First-principles data

titanium ruthenium iridium oxide (TiRuIr₂O₈) (space group No. 47) | MACE-MPA-0 (machine-learned potential) | shear modulus (Hill average): 65.09 GPa | Young's modulus (Hill average): 177.9 GPa
Ta₂NbC₂Si (space group No. 107) | MACE-MPA-0 (machine-learned potential) | shear modulus (Hill average): 85.77 GPa | Young's modulus (Hill average): 226.5 GPa | elastic constant C11: 366.9 GPa | elastic constant C12: 187.8 GPa | elastic constant C13: 131.6 GPa | elastic constant C33: 284.8 GPa
calcium manganese zinc oxide (Ca₂MnZnO₆) (space group No. 123) | PET-OMat-S (machine-learned potential) | shear modulus (Hill average): 47.21 GPa | Young's modulus (Hill average): 125.4 GPa | elastic constant C11: 247.9 GPa | elastic constant C12: 66.77 GPa | elastic constant C13: 73.23 GPa | elastic constant C33: 180.9 GPa
trirutile-type lithium hexafluorotitanate | PET-OMat-S+D3(BJ) (machine-learned potential) | shear modulus (Hill average): 32.21 GPa | Young's modulus (Hill average): 81.13 GPa | elastic constant C11: 91.31 GPa | elastic constant C12: 49.46 GPa | elastic constant C13: 30.19 GPa | elastic constant C33: 103.8 GPa
Ge11Si (space group P3m1) | DFT-PBE | shear modulus (Hill average): 45.96 GPa | Young's modulus (Hill average): 110.3 GPa | elastic constant C11: 128.3 GPa | elastic constant C12: 32.64 GPa | elastic constant C13: 20.24 GPa | elastic constant C33: 147.5 GPa
ZrNbIr₂ intermetallic (space group No. 38) | PET-OMat-S (machine-learned potential) | shear modulus (Hill average): 74.14 GPa | Young's modulus (Hill average): 198.9 GPa | Poisson's ratio (Hill average): 0.341 | longitudinal speed of sound in a polycrystal: 4.781 km/s | transverse speed of sound in a polycrystal: 2.346 km/s | elastic Debye temperature: 302.0 K
strontium calcium magnesium antimonide (SrCaMg₄Sb₄) (space group No. 10) | PET-OMat-S (machine-learned potential) | shear modulus (Hill average): 24.62 GPa | Young's modulus (Hill average): 60.81 GPa | Poisson's ratio (Hill average): 0.235 | longitudinal speed of sound in a polycrystal: 4.236 km/s | transverse speed of sound in a polycrystal: 2.493 km/s | elastic Debye temperature: 265.2 K
MnCoSn₂ intermetallic (space group No. 10) | MACE-MPA-0 (machine-learned potential) | shear modulus (Hill average): 58.47 GPa | Young's modulus (Hill average): 143.8 GPa | Poisson's ratio (Hill average): 0.230 | longitudinal speed of sound in a polycrystal: 4.544 km/s | transverse speed of sound in a polycrystal: 2.692 km/s | elastic Debye temperature: 338.3 K
Cu₄GaAsO₈ (space group No. 119) | PET-OMat-S (machine-learned potential) | shear modulus (Hill average): 37.86 GPa | Young's modulus (Hill average): 98.30 GPa | elastic constant C11: 260.7 GPa | elastic constant C12: 108.5 GPa | elastic constant C13: 58.81 GPa | elastic constant C33: 49.42 GPa
YSc4InN6 (space group C2/m) | PET-OMAD-S (machine-learned potential) | shear modulus (Hill average): 123.8 GPa | Young's modulus (Hill average): 304.3 GPa | Poisson's ratio (Hill average): 0.229 | longitudinal speed of sound in a polycrystal: 8.049 km/s | transverse speed of sound in a polycrystal: 4.775 km/s | elastic Debye temperature: 689.4 K
C15 Laves phase BaPd2 (space group Fd-3m), on the lattice of BaRh2 | DFT-PBE | shear modulus (Hill average): 33.47 GPa | Young's modulus (Hill average): 90.02 GPa | elastic constant C11: 129.6 GPa | elastic constant C12: 80.11 GPa | elastic constant C44: 40.96 GPa | Poisson's ratio (Hill average): 0.345
barium hafnium tin oxide (Ba₃HfSn₂O₉) (space group No. 65) | MACE-MPA-0 (machine-learned potential) | shear modulus (Hill average): 86.55 GPa | Young's modulus (Hill average): 215.1 GPa | Poisson's ratio (Hill average): 0.243 | longitudinal speed of sound in a polycrystal: 5.903 km/s | transverse speed of sound in a polycrystal: 3.440 km/s | elastic Debye temperature: 463.7 K
LuAg2GaO4 (space group P-1), P-1 order | MACE-MPA-0 (machine-learned potential) | shear modulus (Hill average): 40.49 GPa | Young's modulus (Hill average): 109.4 GPa | highest zone-centre vibration of the computed cell: 595.5 cm⁻¹ | energy relative to the C2/m order: -8.626 meV/atom
ordered Co₂In₀.₅Al₀.₅ (space group No. 187) | PET-OMat-S (machine-learned potential) | shear modulus (Hill average): 34.59 GPa | Young's modulus (Hill average): 96.25 GPa | elastic constant C11: 235.6 GPa | elastic constant C12: 145.2 GPa | elastic constant C13: 64.70 GPa | elastic constant C33: 306.6 GPa
Mg₂YCSb (space group No. 123) | PET-OMAD-S (machine-learned potential) | shear modulus (Hill average): 61.27 GPa | Young's modulus (Hill average): 145.9 GPa | Poisson's ratio (Hill average): 0.191 | longitudinal speed of sound in a polycrystal: 5.857 km/s | transverse speed of sound in a polycrystal: 3.620 km/s | elastic Debye temperature: 443.4 K
magnesium scandium zirconium oxide (MgSc₂ZrO₆) (space group No. 14) | MACE-MPA-0 (machine-learned potential) | shear modulus (Hill average): 77.38 GPa | Young's modulus (Hill average): 198.5 GPa
In2AlSbAs2 (space group Imm2), on the lattice of In2GaSbAs2 | PET-OMat-S (machine-learned potential) | shear modulus (Hill average): 26.20 GPa | Young's modulus (Hill average): 66.55 GPa | Poisson's ratio (Hill average): 0.270 | longitudinal speed of sound in a polycrystal: 4.109 km/s | transverse speed of sound in a polycrystal: 2.307 km/s | elastic Debye temperature: 246.8 K
NbMo7 (space group Im-3m) | MACE-MPA-0 (machine-learned potential) | shear modulus (Hill average): 107.4 GPa | Young's modulus (Hill average): 287.5 GPa | elastic constant C11: 517.2 GPa | elastic constant C12: 187.3 GPa | elastic constant C44: 80.03 GPa | Poisson's ratio (Hill average): 0.339
potassium phosphide (K₃P) (space group No. 194) | DFT-PBEsol | shear modulus (Hill average): 7.03 GPa | Young's modulus (Hill average): 18.30 GPa | elastic constant C11: 26.52 GPa | elastic constant C12: 14.73 GPa | elastic constant C13: 5.26 GPa
CuPt-type In₀.₅Al₀.₅P | PBE+D3 | shear modulus (Hill average): 37.99 GPa | Young's modulus (Hill average): 96.94 GPa | elastic constant C11: 129.8 GPa | elastic constant C12: 46.51 GPa | elastic constant C13: 38.49 GPa
BaZrTe3 (space group Pnma) | DFT-PBEsol | shear modulus (Hill average): 21.48 GPa | Young's modulus (Hill average): 54.27 GPa | Poisson's ratio (Hill average): 0.263 | longitudinal speed of sound in a polycrystal: 3.246 km/s | transverse speed of sound in a polycrystal: 1.840 km/s | elastic Debye temperature: 191.9 K
Ba2TiNbO6 (space group P4/mmm) | MACE-MPA-0 (machine-learned potential) | shear modulus (Hill average): 87.56 GPa | Young's modulus (Hill average): 221.7 GPa | Poisson's ratio (Hill average): 0.266 | longitudinal speed of sound in a polycrystal: 6.679 km/s | transverse speed of sound in a polycrystal: 3.771 km/s | elastic Debye temperature: 520.7 K
magnesium zinc sulfide (Mg₂ZnS₃) (space group No. 156) | MACE-MPA-0 (machine-learned potential) | shear modulus (Hill average): 22.25 GPa | Young's modulus (Hill average): 59.37 GPa | elastic constant C11: 95.97 GPa | elastic constant C12: 44.41 GPa | elastic constant C13: 37.51 GPa | elastic constant C33: 105.4 GPa
vanadium tantalum carbide (V₄TaC₅) (space group No. 139) | MACE-MPA-0 (machine-learned potential) | shear modulus (Hill average): 194.1 GPa | Young's modulus (Hill average): 485.0 GPa | elastic constant C11: 585.4 GPa | elastic constant C12: 258.2 GPa | elastic constant C13: 136.1 GPa | elastic constant C33: 672.2 GPa
indium gallium aluminum nitride (InGaAl₂N₄) (space group No. 111) | DFT-PBE | shear modulus (Hill average): 92.15 GPa | Young's modulus (Hill average): 233.6 GPa | elastic constant C11: 242.8 GPa | elastic constant C12: 130.7 GPa | elastic constant C13: 131.1 GPa
Co₂FeIn intermetallic (space group No. 123) | MACE-MPA-0 (machine-learned potential) | shear modulus (Hill average): 73.37 GPa | Young's modulus (Hill average): 188.6 GPa | elastic constant C11: 239.1 GPa | elastic constant C12: 110.8 GPa | elastic constant C13: 121.2 GPa | elastic constant C33: 159.6 GPa
VPtSi (space group P-62m) | PET-OMat-S (machine-learned potential) (remark: not the ground state) | shear modulus (Hill average): 82.60 GPa | Young's modulus (Hill average): 214.1 GPa | elastic constant C11: 292.4 GPa | elastic constant C12: 125.2 GPa | elastic constant C13: 131.5 GPa | elastic constant C33: 225.1 GPa
Si₅CGe₄ (space group No. 44) | DFT-PBEsol (remark: doubtful) | shear modulus (Hill average): 64.75 GPa | Young's modulus (Hill average): 157.6 GPa | Poisson's ratio (Hill average): 0.217 | Vickers hardness (empirical estimate): 9.777 GPa | longitudinal speed of sound in a polycrystal: 6.713 km/s | transverse speed of sound in a polycrystal: 4.036 km/s
manganese cobalt gallium nitride (Mn₃Co₃Ga₂N₂) (space group No. 47) | PET-OMat-S (machine-learned potential) | shear modulus (Hill average): 82.77 GPa | Young's modulus (Hill average): 212.8 GPa
ZrNbSi2 (space group Pmmm) | PET-OMAD-S (machine-learned potential) | shear modulus (Hill average): 51.80 GPa | Young's modulus (Hill average): 139.3 GPa | Poisson's ratio (Hill average): 0.345 | longitudinal speed of sound in a polycrystal: 6.004 km/s | transverse speed of sound in a polycrystal: 2.923 km/s | elastic Debye temperature: 384.4 K
α-NaS (space group P-62m) | DFT-PBE | shear modulus (Hill average): 12.82 GPa | Young's modulus (Hill average): 33.19 GPa | elastic constant C11: 50.28 GPa | elastic constant C12: 19.64 GPa | elastic constant C13: 10.62 GPa
cobalt monosilicide (CoSi) (space group No. 198), in the RhSi lattice | DFT (r2SCAN) | shear modulus (Hill average): 55.49 GPa | Young's modulus (Hill average): 63.25 GPa | elastic constant C11: 58.95 GPa | elastic constant C12: -12.47 GPa | elastic constant C44: 74.56 GPa | Poisson's ratio (Hill average): -0.430 [measured: unstrained CoSi (P213): C11 = 354.3 GPa (single crystal, 6.5 K, sound velocities), C12 = 131.3 GPa (single crystal, 300 K), C44 = 115.9 GPa (single crystal, 300 K)]